Within WC, La3P2Te (space group Immm) is found to have a density of states N(E) averaged over approximately EF ± 0.2 eV of 0.324 states/eV per atom. Within PBEsol, Cs6B2SO5 (space group Pm) is found to have a conduction-band effective mass of 0.67 m₀. CdHg3STe3 (space group Amm2) was studied in PBEsol, where its lowest ω_opt(Γ) (< 0 if imaginary) equals 14.05 cm⁻¹. Within r2SCAN+rVV10, PdSiS3 (space group C2/m) (under uniaxial strain of -1.5% in the [010] direction) is found to have a V/N of 20.6 Å^3/atom. Within r2SCAN, YSc2In2N5 (space group Cm) (+1.5% equibiaxial strain in (001)) is found to have a V/N of 12.8 Å^3/atom. Within HSE06, ordered Hg0.2Zn0.8Te (space group R3m) (under uniaxial strain of -1.5% in the [1-100] direction) (remark: without LO-TO splitting) is found to have an ω_max(Γ) of 196 cm⁻¹. Within r2SCAN, Mo (space group Cccm) is found to have a density of states N(E) averaged over approximately EF ± 0.2 eV of 1.029 states/eV per atom. TeAsBr (space group P3m1) (in the unit cell of TeAsCl) was studied in PET-MAD-S 1.6+D3(BJ) (machine-learned potential), where its lowest ω_opt(Γ) (< 0 if imaginary) equals 80.40 cm⁻¹. ordered AgTe0.25S1.75 (space group P1) was studied in r2SCAN, where its unit-cell edge length a equals 6.499 Å, its b-axis lattice constant equals 6.597 Å, its unit-cell edge length c equals 7.908 Å, its crystallographic density Dx equals 4.777 g/cc, its mean NN distance equals 2.316 Å and its shortest Te–X distance (X in the first shell) equals 2.341 Å. Ge5SSe3Te (space group R3m) was studied in MACE-MPA-0 (machine-learned potential), where its V/N equals 24.0 Å^3/atom. FeCuO (space group P4/nmm) was studied in PBEsol+SOC (remark: not the ground state), where its density of states N(E) averaged over approximately EF ± 0.2 eV equals 0.679 states/eV per atom, its highest spin moment of any atom equals 2.891 μ_B and its magnitude of the largest atomic orbital magnetic moment equals 0.030 μ_B. In the lab, NbIrGe (Pnma) shows a volume of 15.52 Å³/atom (diffraction). Within PBEsol, NbIrGe (space group P-6m2) is found to have a V/N of 15.2 Å^3/atom. Within HSE06, Na2TlGaSe6 (space group Cm) is found to have a computed smallest direct gap of 0.596 eV and a harmonic mean of the directional hole effective masses of 0.244 m₀. Within PBEsol, Hf2Ti2CN3 (space group P-3m1) is found to have a formation energy of -1.50 eV/atom. Within r2SCAN, CaLaAu4 (space group Imm2) is found to have a lowest ω_opt(Γ) (< 0 if imaginary) of 41.16 cm⁻¹. Within PBEsol, Hf2GaSb3 (space group P-4m2) is found to have a lowest ω_opt(Γ) (< 0 if imaginary) of 78.49 cm⁻¹.